DFT results

GGA-PBEsol gives InCoTiS₃ (indium cobalt titanium sulfide) [P2₁/m] a lattice parameter along the a axis of 8.134 angstrom, a lattice parameter b of 3.416 angstrom and a cell parameter along the c axis of 8.662 angstrom.
r²SCAN predicts that the Ni-Cu compound NiCu [R-3m] has a lattice parameter along the a axis of 2.488 angstrom, a cell parameter along the c axis of 24.51 angstrom, a mass per unit volume of 9.272 g/cm^3, an average nearest-neighbour interatomic distance of 2.461 angstrom and a minimum distance between any two atoms of 2.435 angstrom.
GGA-PBEsol gives Br substituting for Se in Bi3Te2Se2 [C2/m] (10% Br) a lattice parameter along the a axis of 14.09 angstrom, a lattice parameter b of 4.401 angstrom, a cell parameter along the c axis of 7.364 angstrom, an average distance from the dopant site to its 5 nearest neighbors of 3.180 angstrom and a per-atom volume change ΔV/V0 of 0.842 %.
HSE gives scheelite lutetium phosphate a lattice parameter along the a axis of 4.768 angstrom, a cell parameter along the c axis of 11.05 angstrom, a mass per unit volume of 7.137 g/cm^3, an average nearest-neighbour interatomic distance of 1.671 angstrom and a minimum distance between any two atoms of 1.545 angstrom. In experiments on LuPO4 (I41/amd), the density is 6.5 g/cm³ (single crystal, Ce-activated).
r²SCAN predicts that Heusler HfPd2Sn [Fm-3m] has a lattice parameter along the a axis of 6.560 angstrom, a mass per unit volume of 12.00 g/cm^3, an average nearest-neighbour interatomic distance of 2.840 angstrom and a minimum distance between any two atoms of 2.840 angstrom. When HfPd2Sn (Fm-3m) is measured, a = 6.527 Å (cubic MnCu2Al-type full Heusler, 300 K, powder XRD).
HSE predicts that tin substituting for lead in FrPbF₃ (francium lead fluoride) [R3c] (1 in 6) has a lattice parameter along the a axis of 7.029 angstrom, a cell parameter along the c axis of 16.40 angstrom, an average distance from the dopant site to its 6 nearest neighbors of 2.437 angstrom and a per-atom volume change ΔV/V0 of 0.886 %.
r²SCAN gives manganese substituting for vanadium in Ti₄VGe₃ (titanium vanadium germanide) [C2/c] (1 in 4) a lattice parameter along the a axis of 11.07 angstrom, a lattice parameter b of 9.885 angstrom, a cell parameter along the c axis of 4.985 angstrom, an average distance from the dopant site to its 6 nearest neighbors of 2.486 angstrom and a per-atom volume change ΔV/V0 of -0.868 %.
r²SCAN gives gallium substituting for cadmium in Cd₂Mg₂Se₃Te [C2] (1 in 8) a lattice parameter along the a axis of 13.72 angstrom, a lattice parameter b of 6.151 angstrom, a cell parameter along the c axis of 6.153 angstrom, an average distance from the dopant site to its 4 nearest neighbors of 2.658 angstrom and a per-atom volume change ΔV/V0 of -0.119 %.
r²SCAN+D3(BJ) predicts that HfTaTi₂Se₈ (hafnium tantalum titanium selenide) [Cm] has a lattice parameter along the a axis of 13.78 angstrom, a lattice parameter b of 3.580 angstrom and a cell parameter along the c axis of 12.41 angstrom.
r²SCAN predicts that Ca2AgGa6Sn [P-4m2] has a lattice parameter along the a axis of 4.354 angstrom and a cell parameter along the c axis of 10.98 angstrom.
r²SCAN gives the V-Cr compound VCr₅ [Cmmm] a lattice parameter along the a axis of 4.032 angstrom, a lattice parameter b of 12.09 angstrom, a cell parameter along the c axis of 2.851 angstrom, a mass per unit volume of 7.428 g/cm^3, an average nearest-neighbour interatomic distance of 2.448 angstrom and a minimum distance between any two atoms of 2.437 angstrom.
HSE predicts that S₂TeZn₃ [P3m1] has a lattice parameter along the a axis of 4.009 angstrom, a cell parameter along the c axis of 9.838 angstrom, a mass per unit volume of 4.705 g/cm^3, an average nearest-neighbour interatomic distance of 2.392 angstrom and a minimum distance between any two atoms of 2.331 angstrom.
r²SCAN+rVV10 predicts that PtVMoSe₆ (platinum vanadium molybdenum selenide) [Cm] has a lattice parameter along the a axis of 13.06 angstrom, a lattice parameter b of 3.436 angstrom, a cell parameter along the c axis of 8.476 angstrom, a mass per unit volume of 7.386 g/cm^3, an average nearest-neighbour interatomic distance of 2.482 angstrom and a lattice angle β of the conventional cell of 105.3 °.
HSE gives ordered Cd₀.₈Hg₀.₂Se [I-4m2] a lattice parameter along the a axis of 4.356 angstrom, a cell parameter along the c axis of 30.67 angstrom, a mass per unit volume of 5.965 g/cm^3, an average nearest-neighbour interatomic distance of 2.662 angstrom and a minimum distance between any two atoms of 2.660 angstrom.
GGA-PBEsol gives Ba₃FeC₄ (barium iron carbide) [P-1] a lattice parameter along the a axis of 3.959 angstrom, a lattice parameter b of 4.794 angstrom, a cell parameter along the c axis of 8.754 angstrom, a mass per unit volume of 5.356 g/cm^3, an average nearest-neighbour interatomic distance of 1.960 angstrom and a mean interatomic distance between iron and its 2 nearest neighbouring atoms of 1.847 angstrom.
HSE gives Al₂SSi [I-42d] a lattice parameter along the a axis of 5.539 angstrom, a cell parameter along the c axis of 11.25 angstrom, a mass per unit volume of 2.196 g/cm^3, an average nearest-neighbour interatomic distance of 2.406 angstrom and a mean interatomic distance between sulfur and its 4 nearest neighbouring atoms of 2.420 angstrom.
r²SCAN gives Ge substituting for Co in C15 TiCo2 [Fd-3m] (1 in 16) a lattice parameter along the a axis of 6.609 angstrom, an average distance from the dopant site to its 6 nearest neighbors of 2.356 angstrom and a per-atom volume change ΔV/V0 of 1.393 %.
r²SCAN predicts that gallium substituting for germanium (next to 1 Ge and 3 Si) in GeSi₂ [Amm2] (1 in 12) has a lattice parameter along the a axis of 12.96 angstrom, a lattice parameter b of 3.844 angstrom, a cell parameter along the c axis of 10.87 angstrom, an average distance from the dopant site to its 4 nearest neighbors of 2.401 angstrom and a per-atom volume change ΔV/V0 of -0.032 %.
r²SCAN+rVV10 predicts that manganese substituting for antimony (site 4 of 4) in Sb₄Te₃ [R-3m] (3.12% Mn) has a lattice parameter along the a axis of 4.281 angstrom, a cell parameter along the c axis of 84.39 angstrom, an average distance from the dopant site to its 6 nearest neighbors of 2.943 angstrom and a per-atom volume change ΔV/V0 of -1.154 %.
r²SCAN gives the Ca-Mg-Zn compound CaMg₆Zn₆ [P6/mmm] a lattice parameter along the a axis of 5.406 angstrom, a cell parameter along the c axis of 9.561 angstrom, a mass per unit volume of 3.967 g/cm^3, an average nearest-neighbour interatomic distance of 2.810 angstrom and a minimum distance between any two atoms of 2.703 angstrom.
r²SCAN gives gallium substituting for silicon in CSiTi₂ MAX phase (1 in 8) a lattice parameter along the a axis of 3.051 angstrom, a cell parameter along the c axis of 12.86 angstrom, an average distance from the dopant site to its 6 nearest neighbors of 2.730 angstrom and a per-atom volume change ΔV/V0 of 0.688 %.
GGA-PBEsol gives a (110) slab of Fe-Pt-Ni compound Fe₄PtNi (about 8 Å thick (on the ordered crystal's own axes)) a lattice parameter along the a axis of 4.298 angstrom, a lattice parameter b of 8.041 angstrom, an average nearest-neighbour interatomic distance of 2.460 angstrom and a geometric thickness (center to center of the outermost atoms) of 6.336 angstrom.
HSE predicts that lanthanum substituting for hafnium (6-fold site) in Ca₄Hf₄O₁₁ (calcium hafnium oxide) [Pm] (1 in 8) has a lattice parameter along the a axis of 5.598 angstrom, a lattice parameter b of 8.203 angstrom, a cell parameter along the c axis of 5.773 angstrom, an average distance from the dopant site to its 6 nearest neighbors of 2.363 angstrom and a per-atom volume change ΔV/V0 of 3.888 %.
r²SCAN gives huanzalaite (magnesium tungstate) a lattice parameter along the a axis of 4.680 angstrom, a lattice parameter b of 5.683 angstrom and a cell parameter along the c axis of 4.937 angstrom. Experimentally, MgWO4 (P2/c) has a = 4.688 Å (single crystal, 293 K, single-crystal X-ray diffraction, on the paper's own axes).
HSE predicts that MgZrTiO₅ (magnesium zirconium titanium oxide) [Cm] has a lattice parameter along the a axis of 10.08 angstrom, a lattice parameter b of 3.823 angstrom and a cell parameter along the c axis of 10.23 angstrom.
r²SCAN gives Ca₂Zr₃O₈ (calcium zirconium oxide) [C2/m] a lattice parameter along the a axis of 11.33 angstrom, a lattice parameter b of 6.522 angstrom, a cell parameter along the c axis of 5.428 angstrom, a mass per unit volume of 4.281 g/cm^3, an average nearest-neighbour interatomic distance of 2.121 angstrom and a lattice angle β of the conventional cell of 111.2 °.
r²SCAN predicts that antimony substituting for germanium in Mg₃Sc₃CuGe₂ (magnesium scandium copper germanide) [P31m] (1 in 6) has a lattice parameter along the a axis of 7.035 angstrom, a cell parameter along the c axis of 4.051 angstrom, an average distance from the dopant site to its 9 nearest neighbors of 2.941 angstrom and a per-atom volume change ΔV/V0 of 1.894 %.
r²SCAN predicts that tin substituting for indium in Ag₂AlInPd₂Zr₂ [P-4m2] (1 in 4) has a lattice parameter along the a axis of 4.616 angstrom, a cell parameter along the c axis of 6.706 angstrom, an average distance from the dopant site to its 14 nearest neighbors of 3.079 angstrom and a per-atom volume change ΔV/V0 of 0.087 %.
r²SCAN predicts that Pd₅HgAs (palladium mercury arsenide) [P4/mmm] has a lattice parameter along the a axis of 4.016 angstrom and a cell parameter along the c axis of 7.076 angstrom.
r²SCAN gives P substituting for N in Ca2CoNiN2 [P42/mnm] (1 in 8) (remark: doubtful) a lattice parameter along the a axis of 5.121 angstrom, a cell parameter along the c axis of 7.150 angstrom, an average distance from the dopant site to its 2 nearest neighbors of 1.991 angstrom and a per-atom volume change ΔV/V0 of 6.284 %.
r²SCAN predicts that Te substituting for S (site 2 of 2) in Cd2Zn2S3Se [Fmm2] (1 in 12) has a lattice parameter along the a axis of 8.034 angstrom, a lattice parameter b of 8.117 angstrom, a cell parameter along the c axis of 11.60 angstrom, an average distance from the dopant site to its 4 nearest neighbors of 2.671 angstrom and a per-atom volume change ΔV/V0 of 2.346 %.
r²SCAN gives Sn substituting for In (site 3 of 3) in Sc3In3Ga2N8 [Pm] (1 in 6) a lattice parameter along the a axis of 5.940 angstrom, a lattice parameter b of 3.452 angstrom, a cell parameter along the c axis of 11.05 angstrom, an average distance from the dopant site to its 4 nearest neighbors of 2.097 angstrom and a per-atom volume change ΔV/V0 of 0.640 %.